Q: What does HSE06 hybrid DFT give for CsMgCuSe2 (Cmme)?
A: The formation energy is -1.11 eV per atom.

Q: What does revTPSS give for In2GaAl2N5 (I-4m2)?
A: The calculated band gap is 0.92 eV.

Q: What does GGA-PBEsol give for KNbO2 (R3m)?
A: The bulk modulus is 150 GPa.

Q: What does HSE12s+SOC give for Ti2NbSi2 (P4/mbm) (-1.5% uniaxial strain along [110])?
A: The density of states within about 0.2 eV of the Fermi level is 0.359 states/eV per atom, the energy relative to the unstrained cell is 3.149 meV/atom and the uniaxial stress, positive in tension is -4.423 GPa.

Task: estimate the GGA-PBEsol result for BeTe (F-43m).
Answer: bulk modulus 60 GPa
In experiments on it, the bulk modulus is 66.8 GPa (zinc blende (B3), powder, 300 K).

Task: estimate the MS-PBEl result for CrIrTe (Cmcm) (remark: doubtful: it includes the strain energy of another functional's geometry).
Answer: formation energy -0.19 eV per atom

Task: estimate the DFT-LDA result for BeO (P42/mnm).
Answer: calculated band gap 7.19 eV
In experiments on BeO (P63mc), the band gap is 10.6 eV.

Q: What does r2SCAN meta-GGA give for PbHg2ZnTe2S2 (Pmm2)?
A: The formation energy is -0.30 eV per atom.

Task: estimate the GGA-PBEsol result for aluminum diboride (P6/mmm).
Answer: density of states within about 0.4 eV of the Fermi level 0.124 states/eV per atom, shear modulus (Hill average) 125.5 GPa, Young's modulus (Hill average) 308.5 GPa, elastic constant C11 567.0 GPa, elastic constant C12 98.07 GPa and elastic constant C13 5.25 GPa
Measurements on it find a Young's modulus of 412 GPa.

Q: What does GGA-PBEsol give for Sc2ZrTiIn2 (P-3m1)?
A: The magnetic moment is 0.35 μB per atom.

Task: estimate the GGA-PBEsol result for SrPtSb (P63/mmc).
Answer: volume 26.4 Å³ per atom

Q: What does HSE06+D3 give for TaS2H (R3m)?
A: The lowest optical phonon at the zone centre (negative if imaginary) is 271.1 cm⁻¹.

Task: estimate the PBEsol+D3 result for Al3Ga2PAs4 (Imm2) (at 1 GPa).
Answer: volume 22.0 Å³ per atom

Q: What does rVV10 give for magnesium hexafluoroantimonate (P-1)?
A: The electron effective mass is 0.79 electron masses.

Q: What does Stillinger-Weber (force field) give for zinc-blende ZnTe (+2.25% biaxial strain in the (111) plane, other dimensions held)?
A: The energy relative to the unstrained cell is 10.71 meV/atom and the mean in-plane stress, positive in tension is 2.667 GPa.

Task: estimate the PET-OMat-S (machine-learned potential) result for PdO2F (C2221) (remark: without LO-TO splitting).
Answer: highest zone-center phonon 1035 cm⁻¹